Calculations on chalcopyrite AgAlTe2 with HSE06 yield a calculated widest gap near the Fermi level of 2.068 eV and a calculated gap between filled and empty levels of 2.068 eV. In experiments on it, the band gap is 2.27 eV.
With BLYP, we obtain for Sc2Pd3Au4 [C2/m] a density of states within about 0.2 eV of the Fermi level of 0.495 states/eV per atom.
Calculations on the (11-20) Hf1 N3 Nb1 Ti1 surface [P3m1] (t_film = 9.3 Å) with r²SCAN+SOC yield a work function of 3.11 eV.
Calculations on Al1 Co2 Ni1 Pt2 [C2/m] with MACE-MPA-0 (machine-learned potential) (remark: without LO-TO splitting) yield a highest zone-center phonon frequency of 308 cm⁻¹.
Calculations on a N(O) center (next to 1 Ge, 1 Hf and 1 Si) in Ge1 Hf1 O8 Si2 [Cmm2] (1/16 substitution) with r2SCAN yield a net spin moment of the cell of 1 μB and a largest spin moment on one atom of 0.646 μB.
With HSE06, we obtain for the (11-20) F6 In1 Mn1 V1 surface [P312] (t_film = 11.0 Å) (remark: doubtful: the cells may differ in a second way, such as a distortion that only some of them made, so their differences needn't come from the stated change) a calculated band gap of 3.04 eV.
Calculations on an Au(Cu) center (6-fold site) in Cu3 In3 Ni4 [P-3m1] (1/9 substitution) with BLYP yield a density of states within about 0.4 eV of the Fermi level of 0.562 states/eV per atom.
With r²SCAN+rVV10, we obtain for the (11-20) surface of FePt2Ni2 [R3m] (8.0 Å film) (remark: doubtful: it includes the strain energy of another functional's geometry) a surface energy of 2.48 J/m².
Calculations on Hf1 S2 Se2 Ta1 [Cm] with HISS yield a density of states within about 0.4 eV of the Fermi level of 0.253 states/eV per atom.
Calculations on a Ga(Sn) center in I4 Li2 Sn1 [P-1] (1/5 substitution) with HSE06 (remark: doubtful: the cells may differ in a second way, such as a distortion that only some of them made, so their differences needn't come from the stated change) yield a calculated widest gap near the Fermi level of 2.062 eV and a calculated gap between filled and empty levels of 0.000 eV.
With r2SCAN, we obtain for wurtzite-derived Mg2PN3 a lattice constant a of 9.711 Å, a lattice constant b of 5.645 Å and a lattice constant c of 4.692 Å. In experiments on Mg2PN3 (Cmc21), a = 9.705 Å (powder X-ray diffraction, on the paper's own axes).
Calculations on Al substituting for W in 2H-WSe2 [P63/mmc] (1 in 8) with HSE06+D3(BJ) yield a calculated widest gap near the Fermi level of 0.745 eV and a calculated gap between filled and empty levels of 0.000 eV. In the lab, undoped WSe2 (2H, P63/mmc) shows a band gap of 1.2 eV (bulk, indirect).
Calculations on a neutral Mg(Ge) center in Ge2 Mg1 Sr1 Zn2 [P-3m1] (pure-element reservoirs, 24-atom supercell) with PBEsol yield a formation energy of 1.39 eV.
With r2SCAN, we obtain for the (1 0 0) Cd1 Fr1 P1 surface [P4/nmm] (t_film = 9.0 Å) an ionization potential of 2.95 eV.
Calculations on Co1 Ni4 Pt2 [C2/m] with PBEsol+DMFT yield a largest lasting moment of a d shell in the paramagnet of 1.283 μB, a largest instantaneous moment of a d shell of 1.780 μB and a mass enhancement of the quasiparticles of 2.433.
With HSE06, we obtain for FeCo3Ni2 [C2/m] a density of states within about 0.2 eV of the Fermi level of 0.373 states/eV per atom, a spin polarisation near the Fermi level of -41.51 % and a largest spin moment on one atom of 3.190 μB.
With r2SCAN, we obtain for Al3 Co1 Sn2 Y3 [P-62m] a lattice constant a of 7.208 Å, a lattice constant c of 4.269 Å, a density of 5.567 g/cm³, a mean distance to the nearest neighbour of 2.744 Å and a shortest distance between two atoms of 2.643 Å.
Calculations on the (1 0 0) In1 Se1 Tl1 surface [C2/m] (t_film = 10.8 Å) with PBEsol yield a surface energy of 0.26 J/m².
Calculations on a film, in (001) orientation, of B1 Rh2 (around 8 Å in thickness) with PBEsol yield a lattice constant a of 4.545 Å, a lattice constant b of 4.933 Å, a mean distance to the nearest neighbour of 2.055 Å and a height between the outermost atoms of 6.191 Å.
Calculations on Hf2 Rh3 Zr3 [Immm] with PBEsol (remark: without LO-TO splitting) yield a highest zone-center phonon frequency of 204 cm⁻¹.
With r2SCAN, we obtain for Ge4 La1 Ni6 [P-6m2] a density of states within about 0.4 eV of the Fermi level of 0.575 states/eV per atom.
Calculations on the (1 0 0) Co1 Fe1 Pt2 surface [I4/mmm] (t_film = 5.7 Å) with PBEsol yield a mean distance to the nearest neighbour of 2.605 Å, a distance between the film's outermost nuclei of 3.724 Å and a shortest distance between two atoms of 2.596 Å.
With PET-OMat-S (machine-learned potential), we obtain for the (1 0 0) Co1 Ni1 Si4 surface [Pmmn] (t_film = 3.8 Å) a surface energy of 1.45 J/m².
Calculations on the (11-20) Ag1 Cr1 Te2 surface [R-3m] (t_film = 5.9 Å) with MACE-MPA-0 (machine-learned potential) yield a surface energy of 0.42 J/m².
With LDA, we obtain for the (11-20) Ir3 Mn1 surface [P-6m2] (t_film = 8.0 Å) (remark: doubtful: it includes the strain energy of another functional's geometry) a surface energy of 4.06 J/m².
With r2SCAN, we obtain for Sn substituting for Ga in AgCu2GaS4 [I-42m] (1 in 4) a density of states within about 0.4 eV of the Fermi level of 0.597 states/eV per atom.
With r2SCAN, we obtain for a C(O) center (3-fold site) in orthorhombic perovskite CaZrO3 (1/24 substitution) a substitution energy of 9.13 eV.
With r2SCAN, we obtain for a film, in (110) orientation, of Al1 Co1 Ti1 V1 (thickness ~8 Å, Ga replacing the outermost Al atoms) (remark: doubtful) a density of states within about 0.2 eV of the Fermi level of 0.319 states/eV per atom, a spin polarisation near the Fermi level of 66.96 % and a largest spin moment on one atom of 2.291 μB.
Calculations on Ru7 Ta6 [R-3m] with HSE06 (remark: doubtful: it includes the strain energy of another functional's geometry) yield a formation energy of -0.23 eV per atom.
With PET-OMat-S (machine-learned potential), we obtain for the (1 0 0) Ca1 Ga1 Si1 Zn2 surface [I-4m2] (t_film = 4.0 Å) a surface energy of 0.68 J/m².
Calculations on a neutral V(Pd) center in Al1 Pd1 Pt2 [P4/mbm] (pure-element reservoirs, 32-atom supercell) with PET-OMat-S (machine-learned potential) yield a formation energy of 1.47 eV.
With r2SCAN, we obtain for a Sn(Al) center in Al1 La3 S7 Ti1 [P63] (1/4 substitution) a density of states within about 0.4 eV of the Fermi level of 0.211 states/eV per atom, a spin polarisation near the Fermi level of 94.57 %, a net spin moment of the cell of 9 μB and a largest spin moment on one atom of 1.432 μB.